Q: What does TM give for AuAg2Zn (I-4m2)?
A: The near-Fermi-level density of states (DOS, window half-width ≈ 0.2 eV) is 0.277 states/eV per atom and the mean Fermi speed is 12.79 10⁵ m/s.

Q: What does r2SCAN give for SrMgGa<sub>3</sub> (I-4m2, tetragonal) (same cell size and shape as SrMgAl<sub>3</sub>)?
A: The near-Fermi-level density of states (DOS, window half-width ≈ 0.2 eV) is 0.251 states/eV per atom.

Q: What does LDA give for SrPt<sub>3</sub>In<sub>2</sub> (P6/mmm, hexagonal) (same cell size and shape as SrPt<sub>3</sub>Al<sub>2</sub>) (remark: doubtful)?
A: The near-Fermi-level density of states (DOS, window half-width ≈ 0.2 eV) is 0.283 states/eV per atom.

Q: What does PBEsol give for Zr<sub>3</sub>Ga<sub>5</sub> (Pmmm, orthorhombic) (same cell size and shape as Ti<sub>3</sub>Ga<sub>5</sub>)?
A: The near-Fermi-level density of states (DOS, window half-width ≈ 0.2 eV) is 0.382 states/eV per atom.

Task: estimate the MS2 result for YCuSn (P6<sub>3</sub>mc, hexagonal).
Answer: near-Fermi-level density of states (DOS, window half-width ≈ 0.2 eV) 0.158 states/eV per atom

Task: estimate the LDA result for HfTiZnIn (P4mm) (+1.2% biaxial strain in the (001) plane).
Answer: near-Fermi-level density of states (DOS, window half-width ≈ 0.2 eV) 0.961 states/eV per atom, mean Fermi speed 2.470 10⁵ m/s, energy relative to the unstrained structure 2.531 meV per atom and mean biaxial stress (tension positive) 1.635 GPa

Task: estimate the r2SCAN result for Zr<sub>2</sub>Mg<sub>3</sub>Ge (Pmm2, orthorhombic).
Answer: near-Fermi-level density of states (DOS, window half-width ≈ 0.2 eV) 0.562 states/eV per atom

Task: estimate the r²SCAN+D3(BJ)-ATM result for Pt<sub>2</sub>AuZn<sub>3</sub> (P4/mmm, tetragonal) (at a pressure of 3 GPa).
Answer: near-Fermi-level density of states (DOS, window half-width ≈ 0.2 eV) 0.245 states/eV per atom

Q: What does LDA give for MoNi<sub>5</sub> (Cmmm, orthorhombic) (at a pressure of 8 GPa)?
A: The near-Fermi-level density of states (DOS, window half-width ≈ 0.2 eV) is 0.832 states/eV per atom.

Task: estimate the r2SCAN result for ZrIn2Ga (I4/mmm) (at 1 GPa).
Answer: near-Fermi-level density of states (DOS, window half-width ≈ 0.2 eV) 0.275 states/eV per atom and mean Fermi speed 7.958 10⁵ m/s

Task: estimate the TPSS result for Sr<sub>2</sub>Pd<sub>2</sub>Ag (Immm, orthorhombic).
Answer: near-Fermi-level density of states (DOS, window half-width ≈ 0.2 eV) 0.337 states/eV per atom

Q: What does PBEsol give for AsAlNP (P222<sub>1</sub>, orthorhombic)?
A: The near-Fermi-level density of states (DOS, window half-width ≈ 0.2 eV) is 0.135 states/eV per atom.

Q: What does WC give for Au<sub>5</sub>Li (P4/mmm, tetragonal) (remark: doubtful)?
A: The near-Fermi-level density of states (DOS, window half-width ≈ 0.2 eV) is 0.249 states/eV per atom.

Q: What does HSE06 give for Ni6AlSi (P4/mmm)?
A: The near-Fermi-level density of states (DOS, window half-width ≈ 0.2 eV) is 0.157 states/eV per atom, the spin polarization ratio near the Fermi energy is 81.57 % and the largest atomic spin magnetic moment is 0.645 Bohr magnetons.

Task: estimate the SG4 result for CoPtSe<sub>4</sub> (P2/m, monoclinic) (+3% [010] uniaxial strain).
Answer: near-Fermi-level density of states (DOS, window half-width ≈ 0.2 eV) 0.348 states/eV per atom

Task: estimate the HISS+SOC result for TaAlC2 (P4/mmm) (on the lattice of HfAlC2).
Answer: near-Fermi-level density of states (DOS, window half-width ≈ 0.2 eV) 0.131 states/eV per atom

Task: estimate the MS-PBEl result for Ag<sub>3</sub>Ga (Pm-3m, cubic).
Answer: near-Fermi-level density of states (DOS, window half-width ≈ 0.2 eV) 0.320 states/eV per atom and mean Fermi speed 11.20 10⁵ m/s

Q: What does optB88-vdW+U+SOC give for antiperovskite Gd<sub>3</sub>AlC (biaxially strained by -3.6% in the (001) plane, cell otherwise fixed)?
A: The near-Fermi-level density of states (DOS, window half-width ≈ 0.2 eV) is 0.504 states/eV per atom, the largest atomic spin magnetic moment is 6.864 Bohr magnetons and the maximum absolute local orbital moment is 0.006 Bohr magnetons.

Task: estimate the r2SCAN result for W<sub>2</sub>SiGe (Cmmm, orthorhombic) (same cell size and shape as Ti<sub>2</sub>SiGe).
Answer: near-Fermi-level density of states (DOS, window half-width ≈ 0.2 eV) 0.718 states/eV per atom and mean Fermi speed 5.779 10⁵ m/s

Task: estimate the LDA result for Hf<sub>2</sub>GeN (P6<sub>3</sub>/mmc, hexagonal).
Answer: near-Fermi-level density of states (DOS, window half-width ≈ 0.2 eV) 0.339 states/eV per atom

Q: What does GAM give for Ba2Ta2Se2OF2 (I4/mmm)?
A: The near-Fermi-level density of states (DOS, window half-width ≈ 0.2 eV) is 0.423 states/eV per atom.

Task: estimate the HSEsol result for HfZrGe (P4/nmm, tetragonal).
Answer: near-Fermi-level density of states (DOS, window half-width ≈ 0.2 eV) 0.531 states/eV per atom

Experiment gives CrB2 (P6/mmm) an ordered moment of 0.5 μB (for Cr, in a cycloidal order, by neutron scattering, on a very thin sample).
Q: What does LDA give for AlB2-type CrB<sub>2</sub> (+1.5% (11-20) biaxial strain)?
A: The near-Fermi-level density of states (DOS, window half-width ≈ 0.2 eV) is 0.839 states/eV per atom, the mean Fermi speed is 2.672 10⁵ m/s, the spin polarization ratio near the Fermi energy is 44.61 % and the largest atomic spin magnetic moment is 0.940 Bohr magnetons.

Task: estimate the LDA result for BaScSe<sub>2</sub> (R-3m, rhombohedral).
Answer: near-Fermi-level density of states (DOS, window half-width ≈ 0.2 eV) 0.470 states/eV per atom and mean Fermi speed 5.087 10⁵ m/s